Calculated properties

With EAM (force field), we obtain for WTa5Ag2 (P-4m2, #115) a V/N of 18.3 Å^3/atom.
Calculations on Ba2Mg2Sb3 (C2/m, #12) (uniaxially strained by +1% along [001]) with PET-OMat-S (machine-learned potential) yield a V/N of 35.3 Å^3/atom.
Calculations on ZrHf2N (P4/nmm, #129) with DFT (PBEsol) yield a V/N of 16.9 Å^3/atom.
With DFT (PBEsol), we obtain for Mn3Ni (P-4m2, #115) a V/N of 10.4 Å^3/atom.
With r2SCAN meta-GGA, we obtain for Sc4C3 (I-43d, #220) ((110) in-plane biaxial strain of -1.6%) a V/N of 13.2 Å^3/atom.
Calculations on NbMo3C4 (Fmm2) with HSE06 hybrid DFT yield a V/N of 10.4 Å^3/atom.
In experiments on CdIn2O4 (Fd-3m) at ambient pressure, the volume is 13.75 Å³/atom (diffraction). With r2SCAN meta-GGA, we obtain for cubic spinel cadmium indium oxide (under 12 GPa) a V/N of 13.1 Å^3/atom.
With r2SCAN meta-GGA, we obtain for CaCu2Se4 (I41/a, #88) (under 1 GPa) a V/N of 22.2 Å^3/atom.
With rev-vdW-DF2, we obtain for Sn3Si5C6Ge2 (P3m1, #156) a V/N of 15.1 Å^3/atom.
Experiment gives unstrained Mn2V2O7 (C2/m) a volume of 12.85 Å³/atom (diffraction). Calculations on β-manganese(II) pyrovanadate (C2/m, #12) ((001) in-plane biaxial strain of -1.6%) with DFT (PBEsol) (remark: doubtful: it relaxed to a cell whose proportions differ from the given one's by over 8%) yield a V/N of 11.8 Å^3/atom.
With r2SCAN meta-GGA, we obtain for Cs2TaOCl5 (I4mm, #107) a V/N of 30.3 Å^3/atom.
Calculations on Ti4VGe3 (I4/mcm, #140) (uniaxially strained by +2.4% along [110]) with DFT (PBEsol) yield a V/N of 15.2 Å^3/atom.
In the lab, unstrained Ag (Fm-3m) shows a volume of 16.87 Å³/atom (diffraction). With OFR2, we obtain for Ag (Im-3m) (+1.2% uniaxial strain along [001]) a V/N of 16.8 Å^3/atom.
In the lab, TiC (Fm-3m) shows a volume of 10.13 Å³/atom (diffraction). Calculations on titanium monocarbide (P-6m2, #187) with WC yield a V/N of 10.6 Å^3/atom.
As measured, CaC2 (P-1) has a volume of 16.32 Å³/atom (diffraction). With r2SCAN+rVV10, we obtain for calcium acetylide (P-1, #2) a V/N of 15.8 Å^3/atom.
With r2SCAN50, we obtain for Cs2InCrCl6 (Fm-3m, #225) (remark: not the ground state) a V/N of 30.6 Å^3/atom.